Formula; Symmetry; System; Functional; Remark; Result; experimental value
monoclinic TiSn3S4Se4; Cm; uniaxially strained by +1.5% along [100]; DFT (r2SCAN); -; calculated Eg 0.4 eV; -
Cs2IrCl3I3; R3m; -; DFT-PBE; -; magnetization M 0.1 μ_B/atom; -
SnS2; Pa-3; -; MACE-MPA-0 (machine-learned potential); -; cell volume per atom 22 Å^3/atom; -
rhombohedral LaAlO3; R-3c; -; optB88-vdW; -; CBM effective mass 0.85 m₀; -
monoclinic CoPtNi2Si4; Pm; (001) plane strained biaxially by +1.2%; SevenNet-0 (machine-learned potential); -; "strain-induced change in total energy 2.150 meV/atom; mean in-plane stress (negative in compression) 2.200 GPa"; -
Ru2FeSi; Fm-3m; -; DFT (r2SCAN); without LO-TO splitting; ω_max(Γ) 301 cm⁻¹; -
rhombohedral Hf3V2N5; R-3m; uniaxial [0001] strain of +3%, laterally clamped; DFT-PBE; doubtful; "DOS near EF (about ±0.2 eV) 0.547 states/eV per atom; highest spin magnetic moment among all atomic sites 0.624 μ_B; strain-induced change in total energy 11.81 meV/atom"; -
Ge4SnSiN8; R3m; -; HSE06+D3(BJ); -; calculated lowest direct bandgap 2.806 eV; -
klockmannite CuSe; P6_3/mmc; biaxially strained by +3% in the (0001) plane, cell otherwise fixed; DFT-PBEsol; -; "average nearest-neighbor distance ⟨dNN⟩ 2.405 Å; shortest Cu–neighbor distance in the first coordination shell 2.355 Å; maximum distance from Cu to its first-shell neighbors 2.459 Å"; -
Sr2PbHfO6; P4/mmm; at 8 GPa; HSE06@PBE; -; calculated lowest direct bandgap 3.260 eV; -
orthorhombic HfZrNb2O8; Amm2; (001) plane strained biaxially by +1%; DFT (r2SCAN); -; "a-axis length 3.601 Å; unit-cell parameter b 7.199 Å; length of lattice vector c 10.18 Å; density ρ 7.343 g/cc; average nearest-neighbor distance ⟨dNN⟩ 2.056 Å; shortest Hf–neighbor distance in the first coordination shell 2.057 Å"; -
Eu2CrMnBi4; Imm2; -; PET-OMat-S (machine-learned potential); -; lowest zone-center optical phonon frequency (negative if imaginary) 40.83 cm⁻¹; -
Sb8Te3Se9; Pm; -; hybrid DFT (HSE06); -; calculated lowest direct bandgap 0.916 eV; -
tetragonal ordered Hf0.25Zr0.75O2; I-42m; (001) plane strained biaxially by -1.2%; SevenNet-0 (machine-learned potential); -; cell volume per atom 11 Å^3/atom; -
Mg3ZnGe2Si2N8; P1; -; mBJ; -; calculated Eg 4.3 eV; -
rhombohedral GeSe; -; -; DFT-PBEsol; -; calculated lowest direct bandgap 0.301 eV; GeSe (orthorhombic layered, Pnma): smallest direct gap = 1.21 eV (300 K, photoreflectance)
tetragonal NbCl5; I4/m; -; PBE+rVV10L; -; CBM effective mass 1.30 m₀; -
RuNbO4; Cmmm; -2.4% uniaxial strain along [010]; DFT-PBEsol; -; "maximum distance from Ru to its first-shell neighbors 1.998 Å; average lateral strain 0.424 %"; -
cubic PbCaHfSnO6; F-43m; -; DFT-PBEsol; -; formation energy from the elements -2.4 eV atom⁻¹; -
monoclinic MgH2TeO5; C2/c; -; DFT-PBEsol; -; cell volume per atom 12 Å^3/atom; -
WSSe; -; 2D sheet, uniaxial strain of -0.75% parallel to the shortest primitive vector; DFT (r2SCAN); doubtful; CBM depth below vacuum 3.3 eV; -
cubic TiTaMo2; Fm-3m; -; DFT-PBE; -; formation energy from the elements -0.1 eV atom⁻¹; -
alpha-Si3N4; -; (11-20) plane strained biaxially by -1%; MACE-MPA-0 (machine-learned potential); -; cell volume per atom 11 Å^3/atom; unstrained Si3N4 (P31c): volume = 10.49 Å³/atom (diffraction)
orthorhombic W2TeO9; Cmmm; +4.5% shear deformation between [100] and [001]; DFT-PBE; -; "strain-induced change in total energy 5.796 meV/atom; τ 2.717 GPa"; -
HfO2; Pca21; +0.8% uniaxial strain along [010]; DFT-PBEsol; -; "hole effective mass mh* harmonically averaged over directions 1.842 m₀; strain-induced change in total energy 0.666 meV/atom; uniaxial stress σ (positive in tension) 2.661 GPa"; -
cubic CdTe; -; uniaxially strained by -1% along [111]; r²SCAN+SOC; -; "strain-induced change in total energy 0.549 meV/atom; uniaxial stress σ (positive in tension) -0.499 GPa"; -
2H-AlP; -; -; MACE-MPA-0 (machine-learned potential); -; cell volume per atom 21 Å^3/atom; -
monoclinic ordered CdS0.25Se0.75; Cm; uniaxially strained by +1% along [010]; DFT-PBEsol; -; "maximum distance from Cd to its first-shell neighbors 2.638 Å; average lateral strain -0.367 %"; -
orthorhombic Mg3FeB8; Cmmm; (001) plane strained biaxially by +1.5%; DFT-PBE; -; magnetization M 0.1 μ_B/atom; -
Si2CO6; C2; -; DFT-PBEsol; without LO-TO splitting; ω_max(Γ) 1166 cm⁻¹; -
rhombohedral ordered AlP0.6As0.4; R3m; (0001) plane strained biaxially by +4.5%; PET-MAD-S 1.6 (machine-learned potential); -; "strain-induced change in total energy 42.86 meV/atom; mean in-plane stress (negative in compression) 6.676 GPa"; -
orthorhombic ZrSi2O6; C222; with the lattice vectors of GeSi2O6; DFT (r2SCAN); -; hole effective mass mh* harmonically averaged over directions 2.280 m₀; -